{"formula": "tin zirconium titanium oxide Sn2ZrTiO6", "sg": "Pmm2", "xc": "DFT (PBE)", "mass density [g/cm³]": 5.447, "average nearest-neighbour interatomic distance [Å]": 2.008, "lattice parameter a [Å]": 3.961, "unit cell dimension b [Å]": 7.853, "length of lattice vector c [Å]": 4.632, "average of the 4 shortest interatomic distances from the Sn site [Å]": 2.408}
{"formula": "tetragonal sodium tantalate", "sg": "P4/mbm", "xc": "PET-MAD-S 1.6+D3(BJ) (machine-learned potential)", "mean atomic volume [Å³ per atom]": 11.7, "measured": "NaTaO3 (Pnma): volume = 11.74 Å³/atom (diffraction)"}
{"formula": "MnIrB2P2", "sg": "P1", "xc": "DFT (PBE)", "remark": "doubtful: it includes the strain energy of another functional's geometry", "formation energy per atom [eV atom⁻¹]": -0.07}
{"formula": "CoRu3AgCd3 intermetallic", "sg": "P4mm", "xc": "PET-OMat-S (machine-learned potential)", "bulk elastic modulus [GPa]": 103}
{"formula": "lanthanum lutetium oxide (LaLuO3)", "sg": "P21/m", "case": "+2% (001) biaxial strain", "xc": "MACE-MPA-0 (machine-learned potential)", "E_strain [meV/atom]": 3.546, "mean in-plane stress (negative in compression) [GPa]": 1.674}
{"formula": "GaBNAs", "sg": "P-6m2", "case": "uniaxially strained by +2% along [11-20]", "xc": "PET-OMAD-S+D3(BJ) (machine-learned potential)", "E_strain [meV/atom]": 6.161, "applied uniaxial stress (σ > 0 for tension) [GPa]": 6.287}
{"formula": "2H-copper gallium oxide", "xc": "DFT (PBEsol)", "low-frequency dielectric constant": 10.4}
{"formula": "copper tin oxide CuSn3O4", "case": "two-dimensional structure", "xc": "HSE03", "net magnetization [μB per atom]": 0.12}
{"formula": "lead niobium ruthenium oxide Pb2NbRuO6", "sg": "P4/mmm", "xc": "SevenNet-l3i5 (machine-learned potential)", "lowest Γ-point phonon frequency excluding acoustic modes (imaginary reported as negative) [cm-1]": -82.59}
{"formula": "TiWVC2", "sg": "R3m", "case": "+2.4% biaxial strain in the (0001) plane", "xc": "LAK", "D(E) averaged from about 0.2 eV below to about 0.2 eV above E_F [states/eV per atom]": 0.365}
{"formula": "BaLaBiCl8", "sg": "C2", "xc": "DFT-LDA", "remark": "doubtful: it includes the strain energy of another functional's geometry", "formation energy per atom [eV atom⁻¹]": -2.13}
{"formula": "lanthanum ditelluride (LaTe2)", "sg": "Pa-3", "xc": "PBE+D3(BJ)", "E − E(P4/nmm) [meV/atom]": 437.5}
{"formula": "ruthenium nickel tin silicide RuNiSnSi", "sg": "Pmn21", "case": "+2.4% (100) biaxial strain", "xc": "DFT (PBEsol)", "D(E) averaged from about 0.2 eV below to about 0.2 eV above E_F [states/eV per atom]": 0.488}
{"formula": "YInSi2O7", "sg": "C2", "xc": "DFT (r2SCAN)", "remark": "doubtful: it includes the strain energy of another functional's geometry", "formation energy per atom [eV atom⁻¹]": -3.04}
{"formula": "lead lanthanum iron oxide PbLaFe2O6", "sg": "R32", "xc": "AM05", "calculated energy gap [eV]": 0.00}
{"formula": "rhombohedral aluminum carbide", "xc": "vdW-DF", "mean atomic volume [Å³ per atom]": 12.0, "measured": "volume = 11.42 Å³/atom (diffraction)"}
{"formula": "W2Mo2SeS7", "sg": "Cm", "case": "+1% biaxial strain in the (100) plane", "xc": "r2SCAN+rVV10", "calculated direct gap E_g,dir [eV]": 1.320}
{"formula": "antimony tetroxide (SbO2)", "sg": "P42/mnm", "xc": "PBE+D3", "formation energy per atom [eV atom⁻¹]": -1.27, "measured": "Sb2O4 (cervantite, Pna21): formation enthalpy = -907.5 kJ/mol (298.15 K)"}
{"formula": "lead titanate (PbTiO3)", "sg": "Pm-3m", "case": "constrained to the PbHfO3 lattice", "xc": "r2SCAN+SOC", "hole effective mass (harmonic mean over directions) [mₑ]": 0.497}
{"formula": "hafnium nickel silicide HfNiSi2", "sg": "Pmn21", "case": "+1.5% (001) biaxial strain", "xc": "LDA (VWN)", "D(E) averaged from about 0.2 eV below to about 0.2 eV above E_F [states/eV per atom]": 0.296}
{"formula": "Hg2STe", "sg": "P3m1", "xc": "MACE-MPA-0 (machine-learned potential)", "remark": "without LO-TO splitting", "top zone-centre optical mode [cm-1]": 202}
{"formula": "Ga4PAsSb2", "sg": "I-4", "xc": "DFT-LDA", "mass density [g/cm³]": 5.427, "average nearest-neighbour interatomic distance [Å]": 2.431, "lattice parameter a [Å]": 5.783, "length of lattice vector c [Å]": 11.49, "average of the 4 shortest interatomic distances from the Ga site [Å]": 2.504}
{"formula": "CdSnO2", "sg": "P4mm", "xc": "r2SCAN+rVV10", "electron effective mass m* [mₑ]": 0.37}
{"formula": "fluorite-type PtSn2", "xc": "DFT (PBE)", "bulk elastic modulus [GPa]": 88}